In₂Sr₂O₂S₃ (space group C2/m, monoclinic) was studied in r2SCAN, where its V/N equals 21.2 A^3/atom.

AgAlSe2 (space group P-4m2) (+1.5% biaxial strain in the (001) plane) was studied in r2SCAN, where its V/N equals 24.8 A^3/atom. Experimentally, unstrained AgAlSe2 (I-42d) has a volume of 23.83 Å³/atom (diffraction).

Within PET-OMat-S (machine-learned potential), Ag₁₀Mn (space group C2/m, monoclinic) is found to have a V/N of 17.6 A^3/atom.

Within MACE-MPA-0 (machine-learned potential), Sc5In3 (space group I4/mmm) is found to have a V/N of 23.2 A^3/atom.